| Compound | Symmetry | Case | measured | Method | Remark | Calculated lowest direct bandgap [eV] |
|---|---|---|---|---|---|---|
| InAlP2 | No. 160 | - | Al0.5In0.5P (alloy, F-43m): smallest direct gap 2.69 eV (film, 5 K) | M11 | - | 7.027 |
| CaTl2I4 | No. 12 | - | - | HSE06 hybrid DFT | doubtful: the cell's symmetry or starting geometry may have kept it from a lower structure | 3.549 |
| ScInAlN3 | No. 156 | uniaxial strain ∥ [1-100]: -0.75% | - | GGA-PBEsol | - | 2.134 |
| K2AcSbSe4 | P2/m | on the lattice of K2AcSbTe4 | - | DSH | - | 2.188 |
| K3HCl2 | No. 164 | uniaxial strain ∥ [11-20]: -1.5% | - | M05 | - | 6.228 |
| Pb2SiS4 | No. 40 | - | - | HSE06 hybrid DFT | - | 2.626 |
| Ag2HgBr2I2 | No. 1 | ε_biax = +1.5% in the (010) plane | - | r2SCAN meta-GGA | - | 1.583 |
| GeH3Cl | No. 36 | - | - | TASK | - | 6.913 |